[DFT-PBEsol] TaNbN2 (space group P-62m, hexagonal): volume = 10.6 Å³ per atom
[HSE06+D3] Pt4S3Se5 (space group Cm, monoclinic), two-dimensional structure, 2L: cleavage energy = 0.37 J m⁻²
[DFT-PBEsol] SrPbSe2 (space group R-3m, rhombohedral), (11-20) face, thickness t = 6.5 Å: VBM depth below vacuum = 3.88 eV
[DFT-r2SCAN] rock-salt magnesium monoxide, gallium substitutional on magnesium (Ga_Mg), 1 out of 16: calculated width of the largest electronic gap close to E_F = 3.840 eV, calculated E_gap (HOMO-LUMO) = 0.000 eV; vs measured: undoped MgO (rock salt, Fm-3m): band gap = 7.7 eV
[DFT-PBEsol] PtNi14Cu (space group Amm2), neutral Ni vacancy (site 5 of 7), 48-atom cell: density of electronic states g(E) within roughly 0.4 eV on either side of the Fermi level = 1.530 states/eV per atom, spin polarization near E_F = -60.82 %, net spin magnetization integrated over the cell = 25.93 Bohr magnetons, maximum local spin moment = 0.725 Bohr magnetons
[DFT-PBEsol] RbLi2SbBr6 (space group R-3, rhombohedral), (11-20) face, thickness t = 10.3 Å: VBM depth below vacuum = 6.46 eV
[HISS] Mg2MnCl6, oxygen substitutional on chlorine (O_Cl) (next to 1 Mg and 2 Mn) in a sheet, 1 out of 18 (remark: doubtful): VBM depth below vacuum = 7.96 eV
[DFT-PBEsol] CsCl-type AgCd, lithium substitutional on silver (Li_Ag), 12.5% Li doping: density of electronic states g(E) within roughly 0.4 eV on either side of the Fermi level = 0.246 states/eV per atom
[r²SCAN+SOC] WPt6In (space group P4/mmm), neutral Pt-on-W antisite, 32-atom cell, from the pure elements (remark: doubtful: it includes the strain energy of another functional's geometry): formation energy E_f = 0.11 eV
[GW (G0W0@HSE06)] scheelite-type calcium molybdenum oxide, iron substitutional on calcium (Fe_Ca), 1 out of 4: calculated width of the largest electronic gap close to E_F = 4.157 eV, calculated E_gap (HOMO-LUMO) = 4.157 eV; vs measured: undoped CaMoO4 (I41/a): band gap = 3.87 eV (powder, optical band gap)
[DFT-r2SCAN] ScPbIO6 (space group P312, trigonal), (11-20) face, thickness t = 10.7 Å: specific surface energy = 1.06 J m⁻²
[DFT-PBEsol] SrNi2Ge2 (space group I4/mmm, tetragonal), (101) face, thickness t = 15.3 Å: density of electronic states g(E) within roughly 0.2 eV on either side of the Fermi level = 0.560 states/eV per atom
[SCAN+rVV10] PdSeI2 (space group P-1, triclinic), (100) face, thickness t = 12.3 Å: VBM depth below vacuum = 5.58 eV
[MACE-MPA-0 (machine-learned potential)] ScCuIn (space group P6_3/mmc, hexagonal), neutral indium monovacancy (V_In), pure-element reservoirs, 36-atom supercell: formation energy E_f = 2.13 eV
[PBEsol+D3] InSb3STe5 (space group Cm, monoclinic), two-dimensional structure, 2L (remark: doubtful): electron affinity (EA) = 4.84 eV
[PET-MAD-S 1.6 (machine-learned potential)] Mg3Lu3Ir2Au (space group P-62m, hexagonal): enthalpy of formation = -0.72 eV atom⁻¹